First-principles data

Formula  Symmetry  System  Functional  Remark  Result  experimental value
Sn5Ir4  P-4c2  -  DFT (r2SCAN)  -  net magnetic moment 0.00 μB per atom  -
Cd15PbGe8Si8P32  P-4  -  r2SCANh  -  calculated band gap 1.05 eV  -
Cs2Zr9Ru12Al5Sb2  P3m1  -  DFT (r2SCAN)  -  volume 21.7 Å³ per atom  -
Cs4Zr5O12  P-3m1  -  r2SCAN+rVV10  -  formation energy -3.15 eV per atom  -
AuScSi  F-43m  -  DFT (r2SCAN)  -  calculated band gap 0.47 eV  -
B2 GaNi  Pm-3m  compare: structure  DFT-PBEsol  -  volume in PBEsol 11.86 Å³ per atom; formation energy in PBEsol -0.413 eV per atom  volume 12.09 Å³/atom (diffraction), formation enthalpy -89.81 kJ/mol (powder, 298 K, direct synthesis calorimetry)
half-Heusler SnPtTi  -  -  hybrid DFT (HSE06)  -  calculated least direct gap 2.18 eV; calculated band gap with spin-orbit coupling 1.25 eV  -
BeZnO2  I-42d  -  DFT (r2SCAN)  -  volume 9.0 Å³ per atom  -
triclinic CuWO4  P-1  -  r2SCAN+U+rVV10  -  bulk modulus 135 GPa  bulk modulus 139 GPa (triclinic cuproscheelite, high-pressure powder x-ray diffraction)
InCdF3  P4/nmm  -  r2SCAN+rVV10  -  bulk modulus 54 GPa  -
PbNdGe  Cmcm  -  DFT (r2SCAN)  4f moments left out  net magnetic moment 0.00 μB per atom  -
B1 scandium arsenide  -  -  DFT (r2SCAN)  -  density 4.85 g/cm³; energy above competing phases -408 meV/atom; cohesive energy 5.04 eV/atom; states at Fermi level 0.11 per eV per atom  cohesive energy 945 kJ/mol, or 4.9 eV per atom (heats of formation)
copper(III) oxide (Cu2O3)  Fdd2  -  DFT (r2SCAN)  -  density 5.93 g/cm³; energy above competing phases 73 meV/atom; cohesive energy 3.81 eV/atom  -
Fe2CaSrO5  P212121  -  DFT (r2SCAN)  -  bulk modulus 130 GPa  -
HfLa7  Fm-3m  -  DFT (LDA)  -  formation energy 0.10 eV per atom  -
Cs3LuH6  I4/m  (132) surface  DFT (r2SCAN)  -  semilocal electron affinity 1.64 eV; semilocal ionisation energy 4.83 eV  -
Pb4Ac3  Cmcm  (001) surface  r2SCAN+rVV10  -  work function 3.50 eV  -
TaHf4C4N  I4/m  -  DFT (r2SCAN)  -  shear modulus 210 GPa; Young's modulus 500 GPa  -
Ga3Zn5Th8Si10  P3m1  compare: mixture  BEEF-vdW  -  formation energy in BEEF-vdW -0.528 eV per atom; spread of the formation energy over BEEF-vdW's ensemble 0.101 eV per atom; spread of the energy above the mixture of its competing phases 10 meV per atom; share of the ensemble in which it lies below the mixture of its competing phases 0.00 %  -
scandium disilicate (Sc2Si2O7)  P-1  -  DFT (r2SCAN)  -  bulk modulus 102 GPa  -
Li2AcInSe4  I-42m  -  DFT (r2SCAN)  -  density 5.51 g/cm³; energy above competing phases 26 meV/atom; cohesive energy 3.91 eV/atom  -
Bi4GeTe4  P-3m1  -  r2SCAN+D4  -  density 7.86 g/cm³; states at Fermi level 0.028 per eV per atom  -
V4Tm3TlO16  P-4m2  -  DFT (r2SCAN)  -  volume 12.9 Å³ per atom  -
In2CuPt2Zr3Sb  Amm2  (102) surface  DFT (r2SCAN)  -  surface energy 1.07 J/m²  -
AuW2Ti  P42/mmc  (001) surface  DFT (r2SCAN)  -  work function 4.19 eV  -
Ba4KSb3  Pnma  -  r2SCAN+rVV10  -  formation energy -1.17 eV per atom  -
Hg2Pt5Ti  I4/mmm  -  DFT (r2SCAN)  -  formation energy -0.45 eV per atom  -
Mg3Si4O10F2  Cc  -  hybrid DFT (HSE06)  -  calculated least direct gap 7.47 eV  -
ordered Ga1.75Al0.25O3  R-3  (12-32) surface  r2SCAN+rVV10  -  surface energy 1.80 J/m²  -
Cd2Pt3S8  R-3m  -  DFT (r2SCAN)  -  density 6.60 g/cm³; cohesive energy 3.68 eV/atom  -
Y5SiTe4  I4/m  -  r2SCAN+rVV10  -  net magnetic moment 0.00 μB per atom  -
ScRe3N6  Cm  -  DFT (r2SCAN)  -  formation energy -0.39 eV per atom  -